Simulation summary

Crystal & Space group & Case & observed & Theory & Remark & Result \\
\hline
ordered Ta$_{0.5}$Nb$_{0.5}$N & P$\bar{6}$m2, No. 187 & - & - & GGA-PBE & - & unit-cell parameter a 2.955 Å; unit-cell parameter c 5.781 Å; calculated density 11.47 g/cm³; mean nearest-neighbour distance 2.233 Å \\
Ta6NbC7 & R-3m & - & - & revTPSS & - & theoretical energy band gap 0.00 eV \\
Pt$_{3}$S$_{4}$Se$_{2}$ & P$\bar{3}$m1, No. 164 & - & - & r2SCAN meta-GGA & - & theoretical E$_{g}$^dir 0.722 eV \\
Ti5MoC6 & C2/m & - & - & PET-OMat-S (machine-learned potential) & - & shear modulus (VRH average) 179.1 GPa; Hill Young's modulus E$_{H}$ 438.6 GPa; Poisson's ratio (Voigt–Reuss–Hill average) 0.225; aggregate compressional wave velocity V$_{P}$ 9.537 km s⁻¹; transverse elastic wave velocity in the polycrystal 5.684 km s⁻¹; Debye temperature Θ$_{D}$ from the average sound velocity 864.7 K \\
AlInN2 & R-3m & +2.25% uniaxial strain along [0001], other dimensions held & - & DFT-LDA & - & mean nearest-neighbour distance 2.139 Å; shortest Al nearest-neighbour distance 2.088 Å; maximum first-shell Al–neighbour separation r$_{max}$ 2.088 Å \\
Sn2Pt2S7Se & Cm & +1.5% uniaxial strain along [100] & - & r2SCAN+D3(BJ) & - & electron effective mass 0.55 mₑ \\
lanthanum lutetium oxide & P3m1, No. 156 & -1.6% uniaxial strain along [0001] & - & GGA-PBE & - & lowest ω$_{opt}$(Γ) (< 0 if imaginary) 96.24 cm⁻¹; average electronic part of the relative permittivity 4.521 \\
RuNi$_{2}$Si$_{6}$ & P$\bar{3}$m1, No. 164 & - & - & PW91 & - & density of states N(E) averaged over approximately E$_{F}$ ± 0.2 eV 0.270 states/eV per atom \\
MgCd$_{2}$S$_{3}$ & P6$_{3}$mc, No. 186 & - & - & GGA-PBE & - & cell volume per atom 25.1 Å3/atom \\
AuInSn$_{2}$ & P$\bar{3}$m1, No. 164 & - & - & GGA-PBE & - & unit-cell parameter a 4.512 Å; unit-cell parameter c 6.260 Å; calculated density 8.265 g/cm³; mean nearest-neighbour distance 2.928 Å \\
Hf$_{3}$In$_{2}$Ga$_{3}$ & P$\bar{6}$m2, No. 187 & - & - & r2SCAN meta-GGA & doubtful: it includes the strain energy of another functional's geometry & formation enthalpy -0.21 eV/atom \\
TaNbO5 & C2/m & -1% uniaxial strain along [010] & - & GGA-PBE & - & unit-cell parameter a 13.60 Å; unit-cell edge length b 7.693 Å; unit-cell parameter c 3.875 Å; calculated density 5.990 g/cm³; mean nearest-neighbour distance 1.926 Å; shortest Nb nearest-neighbour distance 1.916 Å \\
Nb$_{2}$MoN$_{3}$ & P$\bar{3}$m1, No. 164 & - & - & PET-OMAD-S (machine-learned potential) & - & cell volume per atom 10.3 Å3/atom \\
Pd5SiSn & R3m & at 8 GPa & - & GGA-PBE & - & density of states N(E) averaged over approximately E$_{F}$ ± 0.2 eV 0.352 states/eV per atom \\
Ge$_{2}$As$_{2}$STe$_{4}$ & Cm, No. 8 & on the lattice of Ge2Sb2STe4 & - & r2SCAN meta-GGA & - & theoretical energy band gap 0.26 eV \\
Al$_{3}$P$_{2}$As & P3m1, No. 156 & +2.25% biaxial strain in the (10-10) plane, other dimensions held & - & PET-MAD-S 1.6 (machine-learned potential) & - & E$_{strain}$ 12.14 meV/atom; average of the two in-plane principal stresses (tension taken as positive) 3.837 GPa \\
zircon-type yttrium arsenate & I4$_{1}$/amd, No. 141 & - & a = 7.044, c = 6.248 Å (zircon), density = 4.866 g/cm³ (chernovite, single crystal, calculated from X-ray cell) & r2SCAN meta-GGA & - & unit-cell parameter a 7.071 Å; unit-cell parameter c 6.316 Å; calculated density 4.792 g/cm³; mean nearest-neighbour distance 1.796 Å \\
In$_{2}$AlNSb$_{2}$ & C2/m, No. 12 & - & - & PET-MAD-S 1.6 (machine-learned potential) & - & cell volume per atom 24.7 Å3/atom \\
MgZnO2 & Cm & - & - & PBE+D3 & - & formation enthalpy -2.01 eV/atom \\
AlB2-type scandium diboride & - & - & volume = 10.08 Å³/atom (diffraction) & DFT-LDA & - & cell volume per atom 9.6 Å3/atom \\
rutile hafnium dioxide & P4$_{2}$/mnm, No. 136 & - & HfO2 (phase not stated): electronic permittivity = 4 (from refractive index squared), refractive index = 1.95 (infrared) & GGA-PBE & - & average electronic part of the relative permittivity 4.527; long-wavelength refractive index n$_{∞}$ averaged over polarisation directions 2.128; Δn (n$_{e}$ − n$_{o}$) 0.123 \\
magnesium silicon arsenide & P3m1, No. 156 & - & - & r2SCAN meta-GGA & - & calculated density 3.501 g/cm³; mean nearest-neighbour distance 2.375 Å; unit-cell parameter a 4.033 Å; unit-cell parameter c 6.810 Å; mean distance d$_{avg}$ of the 4 nearest atoms from the Si site 2.459 Å \\
BaSrNiAsO$_{6}$ & P4/nmm, No. 129 & - & - & PBE+U & doubtful & density of states N(E) averaged over approximately E$_{F}$ ± 0.4 eV 0.232 states/eV per atom \\
ordered Sc$_{0.75}$In$_{0.25}$N & C2/m, No. 12 & at 4.5 GPa & - & GGA-PBE & - & cell volume per atom 11.6 Å3/atom \\
In3Ga2AlP6 & C2 & - & - & PET-OMat-S (machine-learned potential) & - & shear modulus (VRH average) 37.45 GPa; Hill Young's modulus E$_{H}$ 94.99 GPa \\
ordered Hf$_{0.75}$Zr$_{0.25}$O$_{2}$ & Amm2, No. 38 & +1.6% biaxial strain in the (001) plane & - & GGA-PBE & - & cell volume per atom 11.6 Å3/atom \\
BaCaZr2O6 & Amm2 & - & - & GGA-PBE & - & electron effective mass 0.82 mₑ \\
molybdenum mononitride & P6$_{3}$/mmc, No. 194 & -1% biaxial strain in the (0001) plane & unstrained MoN (P63mc): volume = 10.01 Å³/atom (diffraction) & revPBE & - & cell volume per atom 10.0 Å3/atom \\
cubic lead zirconium oxide & - & - & - & BLYP & - & lowest ω$_{opt}$(Γ) (< 0 if imaginary) -115.0 cm⁻¹ \\
ordered Sn$_{0.5}$Si$_{2}$Ge$_{1.5}$C & Cm, No. 8 & -1% uniaxial strain along [001] & - & SevenNet-l3i5 (machine-learned potential) & - & E$_{strain}$ 0.684 meV/atom; tension-positive uniaxial stress -1.238 GPa \\
Sc$_{3}$SbSeTe$_{5}$ & Cm, No. 8 & - & - & GGA-PBE & - & formation enthalpy -1.00 eV/atom \\
SnSSe & P6$_{3}$mc, No. 186 & - & - & DFT-LDA & - & density of states N(E) averaged over approximately E$_{F}$ ± 0.2 eV 0.370 states/eV per atom \\